{"compound": "Rb2Y2S3O", "space_group": "Pm", "method": "MACE-MPA-0 (machine-learned potential)", "volume [Å³ per atom]": 25.7}
{"compound": "ordered Si₀.₅Ge₀.₂₅Sn₀.₂₅", "space_group": "P4̄m2, No. 115", "system": "-1% [001] uniaxial strain", "method": "r²SCAN", "volume [Å³ per atom]": 24.1}
{"compound": "CoSi₂", "space_group": "I4/mmm, No. 139", "measured": "CoSi2 (Fm-3m): volume 12.87 Å³/atom (diffraction)", "method": "PET-OMat-S (machine-learned potential)", "volume [Å³ per atom]": 12.1}
{"compound": "Ag5CuGaSn", "space_group": "Pmm2", "system": "at 5 GPa", "method": "GGA-PBE", "volume [Å³ per atom]": 16.8}
{"compound": "MnCsI₃", "space_group": "P6₃/mmc, No. 194", "system": "(0001) biaxial strain, ε = -2.4%", "measured": "unstrained MnCsI3 (P63/mmc): volume 40.42 Å³/atom (diffraction)", "method": "CHGNet 0.3.0 (machine-learned potential)", "volume [Å³ per atom]": 40.9}
{"compound": "Sn3Ge3As8", "space_group": "R3", "method": "r²SCAN", "volume [Å³ per atom]": 25.4}
{"compound": "In₂Zn₂MgO₆", "space_group": "R3m, No. 160", "system": "(0001) biaxial strain, ε = +2.4%", "method": "GGA-PBE", "volume [Å³ per atom]": 13.7}
{"compound": "Zr2TiPdSi4", "space_group": "Pm", "system": "-2.4% biaxial strain in the (001) plane", "method": "PET-MAD-S 1.6 (machine-learned potential)", "volume [Å³ per atom]": 16.2}
{"compound": "Fe₃GeO₅", "space_group": "Pmn2₁, No. 31", "method": "PBE+U", "volume [Å³ per atom]": 12.2}
{"compound": "ZrN", "space_group": "P6₃/mmc, No. 194", "system": "-1% [11̄00] uniaxial strain", "measured": "unstrained ZrN (Fm-3m): volume 11.99 Å³/atom (diffraction)", "method": "r²SCAN", "volume [Å³ per atom]": 12.0}
{"compound": "NbRuBa₂O₆", "space_group": "P4/mmm, No. 123", "system": "+1% [110] uniaxial strain", "method": "CHGNet 0.3.0 (machine-learned potential)", "volume [Å³ per atom]": 14.0}
{"compound": "AlPS₄", "space_group": "I4̄, No. 82", "measured": "AlPS4 (P222): volume 23.99 Å³/atom (diffraction)", "method": "r²SCAN", "volume [Å³ per atom]": 22.7}
{"compound": "MgAl2ZrO6", "space_group": "Pmma", "system": "Pmma order with 33% unlike pairs", "method": "rigid-ion Morse (force field)", "volume [Å³ per atom]": 9.6}
{"compound": "MoSSe", "space_group": "P-6m2", "method": "PBE+D3(BJ)", "volume [Å³ per atom]": 18.4}
{"compound": "Sn3Ge3N8", "space_group": "R3", "method": "PET-OMat-S (machine-learned potential)", "volume [Å³ per atom]": 13.6}
{"compound": "TlSe-type In₀.₅Ga₀.₅Se", "space_group": "I4/mcm, No. 140", "method": "LDA", "volume [Å³ per atom]": 23.8}